MnVSe3 (P21/m), +2.25% biaxial strain in the (001) plane, other dimensions held
functional: r2SCAN+rVV10
maximum atom-resolved spin moment: 3.861 μ_B
strain-induced change in total energy: 5.847 meV/atom
mean in-plane stress (negative in compression): 1.943 GPa

Sr₂ZrPt₃Sb₄ (strontium zirconium platinum antimonide) (P4̄m2), under biaxial strain of +2.4% in the (001) plane, other dimensions fixed
functional: LDA+SOC
electronic density of states near the Fermi level (within about 0.2 eV): 0.442 states/eV per atom
mean in-plane stress (negative in compression): 4.425 GPa

Sb2Te3 (P-3m1), +2% uniaxial strain along [1-100]
functional: HSE06+D3
mean atomic volume: 33.3 Å^3/atom
observed: unstrained Sb2Te3 (R-3m): volume = 31.97 Å³/atom (302 K, diffraction)

ZnS (zinc sulfide) (Cmcm)
functional: r²SCAN
calculated bandgap: 0.65 eV
observed: ZnS (β, zincblende, F-43m): band gap = 3.84 eV

PbBe₃S₃Se (Pmm2)
functional: PBEsol
remark: doubtful
average electron effective mass: 0.58 m_0

VSi₄ (vanadium silicide) (Im3̄m)
functional: MACE-MPA-0 (machine-learned potential)
lowest q = 0 optical phonon frequency ν_opt (minus sign if imaginary): -58.45 1/cm

Ta-Co-Al compound Ta₂Co₂Al (P4/mbm), +1.5% (001) biaxial strain
functional: PBEsol
remark: doubtful
strain-induced change in total energy: 4.714 meV/atom

hexagonal zinc indium sulfide (P3̄m1)
functional: MGGAC
calculated bandgap: 0.82 eV
observed: ZnIn2S4 (hexagonal, P63mc): optical gap = 2.44 eV (powder, hydrothermal flower-like particles about 1 um across, approximate value, UV-vis diffuse reflectance)

2H delafossite cuprous chromite, UUDD spin arrangement
functional: HSE06
total magnetic moment per atom: 0.00 μB per atom

Cr-Ru-Pt compound Cr₂RuPt (Pmmm)
functional: SevenNet-0 (machine-learned potential)
formation energy: -0.10 eV/atom

ordered AlP₀.₅As₀.₅ (R3m)
functional: HSE06
calculated direct band gap: 3.012 eV

Ba-Fe-Ga compound BaFe₂Ga₅ (Immm)
functional: HSE06
formation energy: -0.17 eV/atom

LuPt7 (Fm-3m)
functional: r2SCAN+rVV10
remark: doubtful: it includes the strain energy of another functional's geometry
formation energy: -0.55 eV/atom

ordered SnS₁.₅Se₀.₅ (P1̄), -1.2% (001) biaxial strain
functional: mBJ
calculated direct band gap: 1.557 eV

Zn₂EuSb₂ (zinc europium antimonide) (P3̄m1)
functional: rMS-RPBEl
remark: doubtful: it includes the strain energy of another functional's geometry
formation energy: -0.47 eV/atom

Rb2PbHfSe4 (P2/m)
functional: HSE06
mean atomic volume: 30.5 Å^3/atom

Ni₅S₅O₃ (Cm)
functional: HSE06
calculated bandgap: 0.00 eV

Ti₂Mn₂Ir₂AlGe (P4̄m2)
functional: r²SCAN
lowest q = 0 optical phonon frequency ν_opt (minus sign if imaginary): 121.7 1/cm

Ba6MgLi (I4/mmm)
functional: vdW-DF-cx
calculated bandgap: 0.00 eV

NiNa₂CuO₄ (nickel sodium copper oxide) (P2/m)
functional: vdW-DF
electronic density of states near the Fermi level (within about 0.2 eV): 0.430 states/eV per atom
spin polarization near the Fermi level: -8.22 %
maximum atom-resolved spin moment: 0.773 μ_B

La₂CdZnAs₂O₂ (P4̄m2)
functional: BEEF-vdW
calculated direct band gap: 0.926 eV

SbGaO₃ (Pnma)
functional: PBEsol
formation energy: -1.52 eV/atom

WMo2Se6 (P-6m2), -3% biaxial strain in the (0001) plane
functional: GFN1-xTB (tight binding)
remark: doubtful: it relaxed to a cell whose proportions differ from the given one's by over 8%
mean atomic volume: 19.1 Å^3/atom

B4P3As (P3m1), +1.2% shear strain between [11-20] and [1-100]
functional: GW (G0W0 from r2SCAN)
calculated bandgap: 1.55 eV

ZrVMoN₃ (zirconium vanadium molybdenum nitride) (I4mm)
functional: SCAN
remark: doubtful: it includes the strain energy of another functional's geometry
formation energy: -1.05 eV/atom

Tl₂Se (thallium(I) selenide) (P3̄m1), same cell size and shape as In₂Se
functional: optPBE-vdW
electronic density of states near the Fermi level (within about 0.2 eV): 0.092 states/eV per atom

ScSeS (P1̄)
functional: r²SCAN
formation energy: -1.73 eV/atom

La₂Ni₄CuSi₃ (lanthanum nickel copper silicide) (P4̄m2), -1.5% (110) biaxial strain
functional: MS1
spectral reflectance at 589 nm: 54.95 %
optical constant n at 589 nm: 2.503
absorption index k at 589 nm: 3.154
optical constant n at 193 nm: 1.605
absorption index k at 193 nm: 2.052

SnGeBi₄Se₈ (R3m)
functional: PBEsol
hole effective mass (harmonic mean over directions): 0.663 m_0
median of the optical transition energies: 2.431 eV

NbRu5Al4 (P4/mmm)
functional: PET-OMat-S (machine-learned potential)
mean atomic volume: 14.1 Å^3/atom

VAu3 (P63/mmc)
functional: PBEsol+SOC
maximum atom-resolved spin moment: 2.264 μ_B
magnitude of the largest atomic orbital magnetic moment: 0.074 μ_B

TiAl3-type Pd₃In, uniaxially strained by +3% along [100], zero transverse strain
functional: PBEsol
calculated bandgap: 0.00 eV